Simulation summary

crystal; space group; functional; remark; result; experiment
BaPtZnIn; No. 160; PET-OMAD-S (machine-learned potential); -; "elastic stiffness constant C44 11.05 GPa; polycrystalline Poisson's ratio ν (Hill average) 0.373; speed of sound (longitudinal, polycrystalline) 2.905 km/s; isotropic aggregate VS 1.307 km/s; θD from elastic constants 148.6 K"; -
ZnGa2SnN4; No. 82; PET-OMAD-S (machine-learned potential); -; "elastic stiffness constant C44 113.8 GPa; polycrystalline Poisson's ratio ν (Hill average) 0.284; speed of sound (longitudinal, polycrystalline) 6.487 km/s; isotropic aggregate VS 3.561 km/s; θD from elastic constants 511.4 K"; -
cubic perovskite YAlO3; Pm-3m; GGA-PBEsol; -; "elastic stiffness constant C44 152.7 GPa; polycrystalline Poisson's ratio ν (Hill average) 0.220; speed of sound (longitudinal, polycrystalline) 8.645 km/s; isotropic aggregate VS 5.179 km/s; θD from elastic constants 793.7 K"; "YAlO3 (Pnma): longitudinal speed of sound = 8.127 km/s (isotropic value from measured K); YAlO3 (perovskite structure, Pnma): transverse speed of sound = 4.57 km/s (polycrystal)"
NbV2SiC4; No. 156; MACE-MPA-0 (machine-learned potential); -; "elastic stiffness constant C44 39.76 GPa; polycrystalline Poisson's ratio ν (Hill average) 0.367; speed of sound (longitudinal, polycrystalline) 6.764 km/s; isotropic aggregate VS 3.101 km/s; θD from elastic constants 456.0 K"; -
CsNaLi2Se2; P4mm; PET-MAD-S 1.6 (machine-learned potential); -; "elastic stiffness constant C44 7.13 GPa; polycrystalline Poisson's ratio ν (Hill average) 0.275; speed of sound (longitudinal, polycrystalline) 3.214 km/s; isotropic aggregate VS 1.791 km/s; θD from elastic constants 199.0 K"; -
Cs6OS2; No. 164; optPBE-vdW; -; "elastic stiffness constant C44 4.99 GPa; highest phonon frequency at q = 0 for the cell used in the calculation 236.3 cm^-1; polycrystalline Poisson's ratio ν (Hill average) 0.329; speed of sound (longitudinal, polycrystalline) 2.515 km/s; isotropic aggregate VS 1.269 km/s; θD from elastic constants 126.6 K"; -
V2Mo3; R-3m; MACE-MPA-0 (machine-learned potential); -; "elastic stiffness constant C44 122.2 GPa; polycrystalline Poisson's ratio ν (Hill average) 0.349; speed of sound (longitudinal, polycrystalline) 6.812 km/s; isotropic aggregate VS 3.277 km/s; θD from elastic constants 446.4 K"; -
Nb3S2; No. 139; HSE06+D3(BJ); -; "elastic stiffness constant C44 75.34 GPa; polycrystalline Poisson's ratio ν (Hill average) 0.245"; -
Sr2MgAl; No. 99; SevenNet-0 (machine-learned potential); -; "elastic stiffness constant C44 5.94 GPa; polycrystalline Poisson's ratio ν (Hill average) 0.301; speed of sound (longitudinal, polycrystalline) 3.049 km/s; isotropic aggregate VS 1.628 km/s; θD from elastic constants 164.8 K"; -
SrB2C2; P4/mbm; GGA-PBEsol; -; "elastic stiffness constant C44 57.39 GPa; polycrystalline Poisson's ratio ν (Hill average) 0.215; speed of sound (longitudinal, polycrystalline) 8.260 km/s; isotropic aggregate VS 4.976 km/s; θD from elastic constants 722.5 K"; -
LiHf2Ti; No. 123; MACE-MPA-0 (machine-learned potential); -; "elastic stiffness constant C44 41.49 GPa; polycrystalline Poisson's ratio ν (Hill average) 0.300; speed of sound (longitudinal, polycrystalline) 3.487 km/s; isotropic aggregate VS 1.863 km/s; θD from elastic constants 227.4 K"; -
TiHfGa6; No. 123; PET-OMat-S (machine-learned potential); -; "elastic stiffness constant C44 37.38 GPa; polycrystalline Poisson's ratio ν (Hill average) 0.324; speed of sound (longitudinal, polycrystalline) 4.106 km/s; isotropic aggregate VS 2.097 km/s; θD from elastic constants 273.9 K"; -
Mg3Au2Zn; No. 123; PET-OMAD-S (machine-learned potential); -; "elastic stiffness constant C44 54.05 GPa; polycrystalline Poisson's ratio ν (Hill average) 0.320"; -
LiIBr2; No. 194; MACE-MPA-0 (machine-learned potential); -; "elastic stiffness constant C44 3.83 GPa; polycrystalline Poisson's ratio ν (Hill average) 0.351; speed of sound (longitudinal, polycrystalline) 2.888 km/s; isotropic aggregate VS 1.384 km/s; θD from elastic constants 147.5 K"; -
CsBaSb; P4/nmm; PET-OMat-S+D3(BJ) (machine-learned potential); -; "elastic stiffness constant C44 4.03 GPa; polycrystalline Poisson's ratio ν (Hill average) 0.332; speed of sound (longitudinal, polycrystalline) 2.377 km/s; isotropic aggregate VS 1.193 km/s; θD from elastic constants 106.2 K"; -
GaIn2As2Sb; No. 119; PET-OMAD-S (machine-learned potential); -; "elastic stiffness constant C44 30.04 GPa; polycrystalline Poisson's ratio ν (Hill average) 0.301; calculated Vickers hardness (empirical relation) 3.432 GPa; speed of sound (longitudinal, polycrystalline) 3.780 km/s; isotropic aggregate VS 2.018 km/s; θD from elastic constants 220.2 K"; -
Hf4PtCu; P4/mmm; SevenNet-0 (machine-learned potential); -; "elastic stiffness constant C44 26.76 GPa; polycrystalline Poisson's ratio ν (Hill average) 0.412; speed of sound (longitudinal, polycrystalline) 3.506 km/s; isotropic aggregate VS 1.353 km/s; θD from elastic constants 170.2 K"; -
Sc3N2; No. 166; PET-OMat-S (machine-learned potential); -; "elastic stiffness constant C44 4.18 GPa; polycrystalline Poisson's ratio ν (Hill average) 0.360"; -
BaSrPt2Ga2; No. 164; MACE-MPA-0 (machine-learned potential); -; "elastic stiffness constant C44 21.20 GPa; polycrystalline Poisson's ratio ν (Hill average) 0.367; speed of sound (longitudinal, polycrystalline) 3.020 km/s; isotropic aggregate VS 1.384 km/s; θD from elastic constants 156.3 K"; -
LuAl; No. 221; GGA-PBEsol; -; "elastic stiffness constant C44 80.23 GPa; polycrystalline Poisson's ratio ν (Hill average) 0.269"; -
HfNb2Ti3N6; No. 149; MACE-MPA-0 (machine-learned potential); -; "elastic stiffness constant C44 106.4 GPa; polycrystalline Poisson's ratio ν (Hill average) 0.302; speed of sound (longitudinal, polycrystalline) 7.816 km/s; isotropic aggregate VS 4.162 km/s; θD from elastic constants 629.6 K"; -
Ga6P2AsSb3; No. 156; PET-MAD-S 1.6 (machine-learned potential); -; "elastic stiffness constant C44 33.66 GPa; polycrystalline Poisson's ratio ν (Hill average) 0.244; calculated Vickers hardness (empirical relation) 5.549 GPa; speed of sound (longitudinal, polycrystalline) 4.602 km/s; isotropic aggregate VS 2.678 km/s; θD from elastic constants 303.1 K"; -
ZrAu2Zn; P4/mmm; MACE-MPA-0 (machine-learned potential); -; "elastic stiffness constant C44 60.67 GPa; polycrystalline Poisson's ratio ν (Hill average) 0.366"; -
Ge2In2STe4; No. 164; LDA; doubtful: the cell is unstable against strain in DFT; "elastic stiffness constant C44 5.40 GPa; polycrystalline Poisson's ratio ν (Hill average) 0.355"; -